How well do first-principles methods describe C8H8Cl2N4 (P-1)?

### Volume
| source | value | notes |
|---|---|---|
| expt. | 10.74 Å³/atom | 120 K, diffraction |
| r²SCAN+rVV10 | 10.34 Å³/atom | calculated |